First-principles data

molybdenum(VI) oxide-II by GW (G0W0 from r2SCAN) -> calculated minimum vertical gap between the valence and conduction bands 4.61 eV, spectral weight of the quasiparticle peak at the VBM 0.73, QP weight at the CBM 0.77, calculated Eg (with SOC) 3.67 eV, calculated SOC-corrected minimum direct gap 4.61 eV [observed: MoO3 (orthorhombic alpha-MoO3, Pnma): smallest direct gap 3.2 eV (nanostructure, diffuse reflectance spectroscopy), band gap 3.2 eV]
AgBr2Cl6 (space group No. 15) by r2SCAN+rVV10 -> b-axis hole mass mh,b 4.7 mₑ, effective mass of holes in a direction inclined at 19° to [101] 7.6 mₑ, effective mass of holes in a direction inclined at 22° to [10−1] 9.1 mₑ
FePdBr4 (space group No. 82) by r2SCAN+U+rVV10 shifted to the HSE06 gap -> ordinary refractive index at 589 nm 2.65, real part of the refractive index for E ∥ c at 589 nm 2.03
TlBa2AcF8 (space group No. 119) by r2SCAN meta-GGA -> valence-band hole effective mass within the ab plane 2.9 mₑ
Sr2PdCmO6 (space group P21/c) by r2SCAN meta-GGA -> principal component of the electric field gradient at the strontium site -4.31 ×10²¹ V/m², η of the EFG at Sr 0.49, Sr NQCC (absolute value) 31.8 MHz, Sr NQR frequency ν_NQR (highest line) 5.20 MHz
Sr2BiGaS5 (space group No. 36) by r2SCAN+rVV10 -> elastic constant C44 22.1 GPa, elastic constant C55 41.9 GPa, elastic constant C66 30.7 GPa
Sc2NiPt3 (space group No. 65) by r2SCAN meta-GGA -> PDOS(EF) of scandium 3d orbitals per eV per atom of Sc 0.26, PDOS(EF) of nickel 3d orbitals per eV per atom of Ni 0.35, PDOS(EF) of platinum 5d orbitals per eV per atom of Pt 0.20
Ru2CuZn (space group No. 99) by r2SCAN meta-GGA -> ρλ figure of merit along the worst transport axis 29.9 ×10⁻¹⁶ Ω m²
PdAu2Sn2 (space group No. 15) by r2SCAN meta-GGA -> average Bader volume per Pd atom 18.9 Å3, average Bader volume per Au atom 20.8 Å3, average Bader volume per Sn atom 19.6 Å3
Hf2PdZn (space group No. 123) by r2SCAN meta-GGA -> bulk elastic modulus 142 GPa
NaLi3TiSe4 (space group P-43m) by r2SCAN+rVV10 shifted to the HSE06 gap -> static refractive index n(0) 2.08, high-frequency relative permittivity 4.35, real part of the complex refractive index at 589 nm 2.21, Abbe number 11, direct absorption onset at α = 1 μm⁻¹ 3.52 eV, calculated absorption edge offset above Eg 0.37 eV
Mn3Cm2Sb3O14 (space group No. 12) by r2SCAN+U -> cell volume per atom 12.4 A^3/atom
TlSb3S5 (space group P21/c) by r2SCAN+rVV10 -> 6s-projected electron count per Tl site in the occupied bands 1.9, centre of gravity of the occupied Tl 6s states with respect to the top of the valence band -3.92 eV, 6p-projected electron count per Tl site in the occupied bands 1.0, 5s-projected electron count per Sb site in the occupied bands 1.8, centre of gravity of the occupied Sb 5s states with respect to the top of the valence band -8.14 eV, 5p-projected electron count per Sb site in the occupied bands 2.4
YCuSi (space group No. 187) by r2SCAN meta-GGA -> interband ε2 at 0.5 eV 21, interband ε2 at 0.75 eV 24, interband ε2 at 1 eV 35, interband ε2 at 1.25 eV 33, interband ε2 at 1.5 eV 21, interband ε2 at 2 eV 6.7
PtAg2Zn5 (space group No. 139) by r2SCAN meta-GGA -> ρλ figure of merit along the worst transport axis 11.9 ×10⁻¹⁶ Ω m²
Ca2Cu (space group C2/m) by r2SCAN meta-GGA -> principal component of the electric field gradient at the copper site 3.22 ×10²¹ V/m², η of the EFG at Cu 0.63, Cu NQCC (absolute value) 17.1 MHz, Cu NQR frequency ν_NQR (highest line) 9.11 MHz
Sr2Pb3O8 (space group No. 12) by r2SCAN meta-GGA -> energy above the convex hull 0.0 meV atom⁻¹, E_coh 4.39 eV per atom, density 7.20 g/cm3, SOC-corrected formation energy -1.660 eV per atom
ordered Hf0.5Zr1.5Sn (space group No. 115) by r2SCAN meta-GGA -> average Bader volume per Hf atom 19.9 Å3, average Bader volume per Zr atom 18.1 Å3, average Bader volume per Sn atom 31.5 Å3
Ca2Pd5SnGe2 (space group P4/mbm) by r2SCAN meta-GGA -> hyperbolic window width 0.00 eV, mean imaginary dielectric constant ε₂ due to interband transitions at wavelengths of 800 to 2500 nm 41
Fe6IrGa (space group No. 166) by r2SCAN meta-GGA -> modulus of rigidity 69.4 GPa, Young's modulus E 184 GPa, lateral contraction ratio ν 0.33, density 9.91 g/cm3, inverse volume compressibility 180 GPa, A^U 3.1
Zr4CoCu (space group No. 124) by r2SCAN meta-GGA -> calculated band gap 0.00 eV
HfVInC (space group P63mc) by r2SCAN meta-GGA -> closest V–C contact distance 2.08 Å, closest Hf–C contact distance 2.24 Å, closest V–In contact distance 2.93 Å
InGeF3 (space group No. 11) by r2SCAN+rVV10 -> electron effective mass m* 0.86 mₑ
barium monoaluminate (BaAl2O4) (space group No. 62) by r2SCAN meta-GGA -> average Bader volume per Ba atom 19.8 Å3, average Bader volume per Al atom 3.6 Å3, average Bader volume per O atom 13.8 Å3